First-principles data

| formula | symmetry | lab value | functional | result |
|---|---|---|---|---|
| Hg2SeBr2 | I-4m2 | - | r2SCAN+D4 | holes' least distance to the next band, among the states near their edge 0.00 eV; hole mass in the lightest direction 0.77 mₑ; hole mass in the heaviest direction 1.63 mₑ; holes' distance to the next band at their edge 0.00 eV; mean hole mass within the layers 0.77 mₑ |
| InCrO3 | R3c | - | r2SCAN+U | holes' least distance to the next band, among the states near their edge 0.00 eV; hole mass in the lightest direction 2.25 mₑ; hole mass in the heaviest direction 4.49 mₑ; holes' distance to the next band at their edge 0.15 eV |
| Br2Hg3 | C2/m, no. 12 | - | r2SCAN+D4 | holes' least distance to the next band, among the states near their edge 0.47 eV; hole mass in the lightest direction 0.29 mₑ; hole mass in the heaviest direction 1.47 mₑ; holes' distance to the next band at their edge 1.12 eV |
| HfS4Se2Zr | Pm, no. 6 | - | r2SCAN+D4 | holes' least distance to the next band, among the states near their edge 0.31 eV; hole mass in the lightest direction 0.66 mₑ; holes' distance to the next band at their edge 0.34 eV; mean electron mass within the layers 0.19 mₑ |
| Cu2IBr | Pnma | - | r2SCAN+D4 | holes' least distance to the next band, among the states near their edge 0.00 eV; hole mass in the lightest direction 0.78 mₑ; hole mass in the heaviest direction 13.38 mₑ; holes' distance to the next band at their edge 0.03 eV; mean electron mass within the layers 0.32 mₑ |
| rhombohedral BiI3 | R-3 | - | r2SCAN+D4 | holes' least distance to the next band, among the states near their edge 0.01 eV; hole mass in the lightest direction 2.13 mₑ; hole mass in the heaviest direction 2.78 mₑ; holes' distance to the next band at their edge 0.20 eV; mean electron mass within the layers 0.69 mₑ |
| HfS5SeZr | Pm, no. 6 | - | r2SCAN+rVV10 | holes' least distance to the next band, among the states near their edge 0.34 eV |
| triclinic NbS3 | - | - | r2SCAN+D4 | holes' least distance to the next band, among the states near their edge 0.04 eV; hole mass in the lightest direction 1.52 mₑ; hole mass in the heaviest direction 10.96 mₑ; holes' distance to the next band at their edge 0.60 eV; mean hole mass within the layers 2.74 mₑ |
| HfSe3 | P2_1/m, no. 11 | hole mass 0.27 m_e (along b, nano-ARPES) | r2SCAN+D4 | holes' least distance to the next band, among the states near their edge 0.00 eV; hole mass in the lightest direction 0.35 mₑ; hole mass in the heaviest direction 5.02 mₑ; holes' distance to the next band at their edge 0.27 eV; mean electron mass within the layers 0.28 mₑ |
| AsGeHSi | Pnma, no. 62 | - | r2SCAN+D4 | holes' least distance to the next band, among the states near their edge 0.00 eV; hole mass in the lightest direction 0.13 mₑ; hole mass in the heaviest direction 7.82 mₑ; holes' distance to the next band at their edge 0.06 eV; mean electron mass within the layers 0.25 mₑ |
| I3IrTe6 | R-3c, no. 167 | - | r2SCAN+D4 | holes' least distance to the next band, among the states near their edge 0.00 eV; hole mass in the lightest direction 0.25 mₑ; hole mass in the heaviest direction 0.93 mₑ; holes' distance to the next band at their edge 0.37 eV; distance from the electrons' edge to the other spin's 0.00 eV; mean mass of the heavier carrier 0.48 mₑ |
| Cl3RhTe6 | R-3c, no. 167 | - | r2SCAN+D4 | holes' least distance to the next band, among the states near their edge 0.00 eV; hole mass in the lightest direction 0.59 mₑ; hole mass in the heaviest direction 0.87 mₑ; holes' distance to the next band at their edge 0.00 eV; distance from the electrons' edge to the other spin's 0.00 eV; mean mass of the heavier carrier 1.11 mₑ |
| CdMn2Br6 | P-31m | - | r2SCAN+U+rVV10 | holes' least distance to the next band, among the states near their edge 0.00 eV; hole mass in the lightest direction 2.38 mₑ; holes' distance to the next band at their edge 0.00 eV |
| CN4Si2 | Aea2, no. 41 | - | r2SCAN+D4 | holes' least distance to the next band, among the states near their edge 0.00 eV; hole mass in the lightest direction 2.16 mₑ; hole mass in the heaviest direction 6.68 mₑ; holes' distance to the next band at their edge 0.28 eV |
| NbSBr2 | C2 | - | r2SCAN+D4 | holes' least distance to the next band, among the states near their edge 0.58 eV; hole mass in the lightest direction 18.39 mₑ; holes' distance to the next band at their edge 0.93 eV; distance from the electrons' edge to the other spin's 0.00 eV; distance from the holes' edge to the other spin's 0.00 eV; mean electron mass within the layers 1.48 mₑ |
| HSY | P-6m2, no. 187 | - | r2SCAN+D4 | holes' least distance to the next band, among the states near their edge 1.28 eV; hole mass in the lightest direction 0.20 mₑ; hole mass in the heaviest direction 1.14 mₑ; holes' distance to the next band at their edge 1.36 eV |
| rhombohedral FeLaO3 | - | - | r2SCAN+U | holes' least distance to the next band, among the states near their edge 0.07 eV; hole mass in the lightest direction 0.98 mₑ; hole mass in the heaviest direction 1.16 mₑ; holes' distance to the next band at their edge 0.13 eV |
| BrScSe | Pmmn, no. 59 | - | r2SCAN+D4 | holes' least distance to the next band, among the states near their edge 0.18 eV; hole mass in the lightest direction 0.30 mₑ; hole mass in the heaviest direction 31.6 mₑ; holes' distance to the next band at their edge 0.25 eV; mean hole mass within the layers 0.40 mₑ |
| gamma′-GaSe | R-3m, no. 166 | GaSe (phase not stated): hole mass 0.5 m_e (density-of-states, approximate value, p-type, Hall constant) | r2SCAN+D4 | holes' least distance to the next band, among the states near their edge 1.29 eV; hole mass in the lightest direction 0.15 mₑ; hole mass in the heaviest direction 1.56 mₑ; holes' distance to the next band at their edge 1.38 eV; distance from the electrons' edge to the other spin's 0.00 eV; distance from the holes' edge to the other spin's 0.00 eV |
| CuI6Li5 | P31m, no. 157 | - | r2SCAN+D4 | holes' least distance to the next band, among the states near their edge 0.00 eV; hole mass in the lightest direction 9.79 mₑ; hole mass in the heaviest direction 14.81 mₑ; holes' distance to the next band at their edge 0.01 eV; mean hole mass within the layers 9.79 mₑ |
| BiCl3 | R-3c, no. 167 | - | r2SCAN+D4 | holes' least distance to the next band, among the states near their edge 1.08 eV; hole mass in the lightest direction 0.44 mₑ; hole mass in the heaviest direction 0.45 mₑ; holes' distance to the next band at their edge 1.21 eV; mean mass of the heavier carrier 0.57 mₑ; ratio of the heavier carrier's mean mass to the lighter one's 1.27 |
| BrCuHgSe | Pmma, no. 51 | - | r2SCAN+D4 | holes' least distance to the next band, among the states near their edge 0.00 eV; hole mass in the lightest direction 0.92 mₑ; hole mass in the heaviest direction 28.52 mₑ; holes' distance to the next band at their edge 0.15 eV; mean hole mass within the layers 1.46 mₑ |
| NbTe4I | P-1 | - | r2SCAN+D4 | holes' least distance to the next band, among the states near their edge 0.22 eV; hole mass in the lightest direction 0.40 mₑ; hole mass in the heaviest direction 1.94 mₑ; holes' distance to the next band at their edge 0.31 eV; mean electron mass within the layers 0.62 mₑ |